Simulation summary

Nb7Mo2 (Immm), (101) surface by r2SCAN => surface formation energy 2.65 J m-2
AgSe₂ (Pa3̄, #205) by HSE06 => calculated band gap 0.00 eV
InSe₂ (P2₁/c, #14) by HSE06 => calculated min. direct gap 1.22 eV
CdHg₃Te₄ (P4̄3m, #215), temperature: 300 by HSE06 => Γ_4ph/Γ_total of heat-carrying modes (300 K, BTE, HSE06) 37.3 %, phonon mean free path at which the normalized cumulative κL reaches 0.5 (BTE with HSE06, T = 300 K) 33.3 nm
ZrSr₂O₄ (P4₂/ncm, #138) by r2SCAN => lattice contribution to the thermal conductivity at 300 K, maximized over direction (Boltzmann equation, r2SCAN functional) 2.37 W/m·K
GaPtCe (Pnma, #62) by r2SCAN+rVV10 => volume 20.4 Å³ per atom
BeNi₃Sc₂ (R3̄m, #166), spin-orbit: if heavy by r2SCAN with the coupling to phonons => Sommerfeld coefficient γ (r2SCAN, SOC-corrected where applicable) 10.24 mJ/(mol K²)
L21 Ni₂MgSb by r2SCAN => reflectance contrast between polarisations at 633 nm 0 points, imaginary part of the interband dielectric function averaged over 800–2500 nm 2.9, average 700–1350 nm optical absorption per particle volume for a small spherical nanoparticle in water 9.1 μm² per μm³, average 400–700 nm optical absorption per particle volume for a small spherical nanoparticle in water 16.0 μm² per μm³
LaOSe (Cmce, #64) by r2SCAN => r2SCAN-calculated ε_inf 6.69
Pr₃SbTe₂ (Immm, #71) by PBEsol (remark: 4f levels left out) => calculated band gap 0.00 eV
Ta₂Ba₃O₈ (112̄0) surface (R3̄m, #166) by r2SCAN => surface formation energy 0.65 J m-2
Zn₂MgSe₃ (Cmc2₁, #36), temperature: 600, bands: hse06, carriers: electrons, doping: 19 by phonons at Γ and the response to a field (r2SCAN+rVV10) => static permittivity entered in the AMSET transport calculation 8.2, effective PO phonon energy ħω_PO 34 meV
CuCd2GaTe4 (I-42m) by HSEsol => total magnetic moment per atom 0.00 μB per atom
ErRu2IrB2 (Cmmm) by r2SCAN => E_f -0.64 eV/atom
double perovskite WNiCa₂O₆ (010) surface by r2SCAN+U => ionization potential 6.49 eV
AlCd₂AgSe₂S₂ (Cm, #8) by r2SCAN+rVV10 => calculated band gap 1.03 eV
BeZnTe₂ (I4̄2d, #122), temperature: 300 by r2SCAN+rVV10 => lattice thermal conductivity along the c axis at 300 K (BTE, r2SCAN) 15.94 W/m·K, ΔκL/κL from natural to isotopically pure composition (r2SCAN+vdW, 300 K) 6.0 %
Al₃RuSc₄ (Im3̄m, #229) by isotropic Eliashberg theory in PBEsol => isotropic Migdal–Eliashberg critical temperature 11.0 K
CrErTeO₆ (P3̄1c, #163), temperature: 300, mass of: Er, mass: 88.9 by Boltzmann equation in r2SCAN+U, with Er's mass set to 88.9 (remark: without scattering by spins) => orientation-averaged phonon thermal conductivity at 300 K from the Boltzmann transport equation using r²SCAN+U and a modified mass for one element 13.30 W/m·K, lattice thermal conductivity along the most conductive direction at 300 K from the Boltzmann transport equation (r2SCAN+U, atomic mass of one element changed) 14.82 W/m·K, lattice thermal conductivity along the least conductive direction at 300 K (BTE, r2SCAN+U, atomic mass of one element modified) 10.25 W/m·K, lattice thermal conductivity anisotropy ratio κ_max/κ_min at 300 K (BTE, r2SCAN+U, one element's mass changed) 1.45, average κL without isotope scattering at 300 K (r2SCAN+U BTE, one element's mass changed) 13.46 W/m·K, r²SCAN+U phonon BTE thermal conductivity in the a direction at 300 K with a modified mass for one atomic species 14.82 W/m·K
LuLi₃P₂ (P3̄m1, #164) by Boltzmann equation in r2SCAN => relative coherence contribution to the lattice thermal conductivity at 300 K (r2SCAN) 6.90 %, r2SCAN Boltzmann-transport lattice thermal conductivity anisotropy (highest/lowest direction) at 300 K 1.37, smallest eigenvalue of the κL tensor at 300 K (r2SCAN-BTE) 3.48 W/m·K, mode-averaged phonon linewidth normalized by frequency at 300 K with the r2SCAN meta-GGA 2.5 %, isotropic average of the lattice thermal conductivity tensor at 300 K (Boltzmann transport, r2SCAN meta-GGA) 4.34 W/m·K
Pb₂Se₃ (P3̄m1, #164) by rev-vdW-DF2 => total magnetic moment per atom 0.00 μB per atom
Zn₃MgTe₄ (P4̄3m, #215) by HSE06 => calculated band gap 2.37 eV; vs lab value: Zn3MgTe4 (alloy, F-43m): band gap 2.4 eV (UV-vis-NIR transmittance)
CdCu₂SiTe₂Se₂ (C2, #5), temperature: 300, bands: hse06, carriers: holes, doping: 19 by strained cells' levels (r2SCAN, without spin-orbit coupling) => valence-band deformation potential 2.0 eV
HfSeI (P4₂/mmc, #131) by r2SCAN, for the best-conducting or the mean polarisation (remark: above a zero of ε1 at 1.61 eV that is too damped to count) => lowest plasmon resonance energy (max-conductivity or avg. polarization) 7.27 eV